Pb3Hg4STe6 (R3m, No. 160) was studied in r²SCAN, where its density equals 6.769 g/cm³, its mean distance to the nearest neighbour equals 2.860 Å, its lattice constant a equals 4.671 Å, its lattice constant c equals 86.53 Å and its mean distance from the Pb site to its 4 nearest neighbours equals 3.086 Å. Within PET-OMat-S (machine-learned potential), FeCo4Pd (P6/mmm, No. 191) is found to have a shear modulus (Hill average) of 64.42 GPa, a Young's modulus (Hill average) of 172.1 GPa, an elastic constant C11 of 305.4 GPa, an elastic constant C12 of 142.5 GPa, an elastic constant C13 of 94.07 GPa and an elastic constant C33 of 305.3 GPa. TaMoAsBi (Imm2) was studied in GGA-PBEsol, where its volume equals 20.5 Å³ per atom. barium hexafluoronickelate(IV) (BaNiF6) (R-3m, No. 166) (+4.5% biaxial strain parallel to (0001)) was studied in HSE (remark: doubtful), where its mean electron mass equals 2.26 electron masses. Within mBJ, Tl2Ti2O7 (C2/m) is found to have a theoretical band gap of 3.19 eV. FeNi9Cu2 (P4/mmm, No. 123) was studied in GGA-PBEsol, where its reflectance at 589 nm equals 69.18 %, its refractive index at 589 nm equals 2.246, its extinction coefficient at 589 nm equals 4.314, its refractive index at 193 nm equals 1.062 and its extinction coefficient at 193 nm equals 2.014. silicon(IV) oxide (SiO2) (P1, No. 1) was studied in r2SCANh, where its theoretical band gap equals 7.36 eV. When SiO2 (quartz, P3121) is measured, the band gap is 9.0 eV (approximate). Within HISS, Hf5ZrS3 (R3) is found to have a density of states within about 0.2 eV of the Fermi level of 0.203 states/eV per atom. Within r²SCAN, LaFeCN (P4/nmm, No. 129) (at p = 20 GPa) is found to have a volume of 11.2 Å³ per atom. Within r²SCAN, CdMn2GeO6 (R3) (on the lattice of MgMn2GeO6) is found to have a largest spin moment on one atom of 4.349 μB. Within r2SCAN+rVV10, C10H22MnN4O16P4 (P-1, No. 2) (at p = 5 GPa) is found to have a volume of 8.0 Å³ per atom. As measured, C10H22MnN4O16P4 (P-1) at ambient pressure has a volume of 9.59 Å³/atom (291 K, diffraction). Within N12, Ag5Cu3 (P2/m, No. 10) is found to have a volume of 15.1 Å³ per atom.